As measured, unstrained SrFeO3 (Pm-3m) has a saturation moment per atom of 0.7 μB (in a saturating field, 4 K, pulsed-field magnetization along [111]). At the TM level, cubic strontium ferrate(IV) (+1.5% uniaxial deformation along [001]) shows a net spin moment of 0.69 μ_B/atom.